{"compound": "Al4MgN6Sn", "space_group": "Cm, monoclinic", "method": "PET-OMAD-S (machine-learned potential)", "bulk elastic modulus [GPa]": 168}
{"compound": "cubic Laves phase V2Zr", "experiment": "volume = 17.01 Å³/atom (diffraction)", "method": "PBE", "atomic volume [Å³ per atom]": 16.6}
{"compound": "ordered ReS0.5Se1.5", "space_group": "P3m1, trigonal", "method": "MS2", "density of states N(E) averaged over approximately E_F ± 0.4 eV [states/eV per atom]": 0.689}
{"compound": "InO9P3", "space_group": "Cc, monoclinic", "system": "+1.6% biaxial strain in the (001) plane", "method": "r2SCAN", "m_e* [m0]": 0.59}
{"compound": "Sr2PbZrO6", "space_group": "Fm-3m", "method": "LDA", "calculated smallest direct gap [eV]": 2.830}
{"compound": "CoNi2W", "space_group": "F-43m, cubic", "method": "PBE", "density of states N(E) averaged over approximately E_F ± 0.2 eV [states/eV per atom]": 1.131, "mean carrier speed at the Fermi energy [10⁵ m/s]": 2.007}
{"compound": "BiSbSnTe4", "system": "2D sheet, +3% uniaxial strain in its plane, at right angles to a shortest lattice vector", "method": "HSE06@PBE", "calculated smallest direct gap [eV]": 1.030}
{"compound": "ClCsFRb", "space_group": "P4mm, tetragonal", "method": "PBE", "calculated bandgap energy [eV]": 4.78}